crystal; symmetry; case; lab value; functional; remark; maximum spin magnetic moment on a single atom [Bohr magnetons]
CoC2N2S2; #12; two-dimensional crystal, 1 layer; -; PBE; -; 0.800
ScBi2FeO6; #146; -; -; mBJ; not the ground state; 4.123
HfTaTi2O8; #35; -; -; HSE06; -; 0.588
ordered Ge0.5Si0.5S2; #82; B_Ge defect, 1 in 5; -; PBE+D3; -; 0.153
Cd3S2Se; #156; Mn_Cd defect (site 5 of 6), 1 in 18; -; LDA; -; 4.604
ordered CrI0.5Cl2.5; -; two-dimensional crystal; -; revPBE; -; 3.201
K2MgMnF6; C2/m; (110) surface, 6.2 Å film; -; PBE; -; 3.940
MoCrS2Se2; #156; Vac_Se[0] defect (next to 3 Cr), 24-atom cell; -; LAK; -; 2.877
Mn2FeO6; #64; -; -; PBE+D3(BJ); not the ground state; 2.783
Na6MnCl8; Fm-3m; -; -; PBEsol; -; 4.337
BaMnO3; Pm-3m; -; BaMnO3 (hexagonal, P63/mmc): ordered moment = 3 μB (for Mn, 1.8 K); WC; -; 2.457
Sr2FeO3Cl; #129; (100) surface, 9.7 Å film; -; PBEsol; "not the ground state; doubtful: differences from other cells or methods may come from unequal k-meshes, smearings or other settings"; 3.356
bismuth chromite; #155; -; BiCrO3 (monoclinic distorted perovskite, C2/c): ordered moment = 2.55 μB (powder, for Cr, neutron diffraction); PBEsol; -; 2.385
Na2CaOF2; #123; K_Ca defect, under +1% of biaxial strain in the (001) plane (on the ordered crystal's own axes), 1 in 4; -; PBEsol; -; 0.293
Pb2FeNbO6; #25; -; PbFe0.5Nb0.5O3 (alloy, rhombohedral perovskite, R3): ordered moment = 2.55 μB (polycrystal, for Fe, 4.2 K, neutron diffraction); PBEsol+U; not the ground state; 4.285
Sc2MnSe4; Fd-3m; -; ordered moment = 3.57 μB (for Mn, 1.25 K, neutron powder diffraction); PBE; -; 4.235
HfVS4; -; sheet; -; HSEsol; -; 1.110
thorium germanate; #141; Ta_Th defect, 1 in 6; -; r2SCAN; doubtful: differences from other cells or methods may come from unequal k-meshes, smearings or other settings; 0.520
RuFeCl6; #146; -; -; PBE; -; 3.806
MnZnBr4; #10; two-dimensional crystal, 2 layers; -; LDA; -; 4.256
Cu3Au-type MnPt3; -; (111) surface, 15.6 Å film; -; r2SCAN; -; 4.194
tetragonal strontium nickel molybdate; -; -; ordered moment = 1.88 μB (for Ni, 20 K, neutron powder diffraction); PBE; not the ground state; 1.563
ordered DyTa0.5Nb0.5O4; #3; -; -; PBEsol+U; -; 4.937
TiBrCl; #129; (100) surface, 11.5 Å film; -; HSEsol; -; 1.751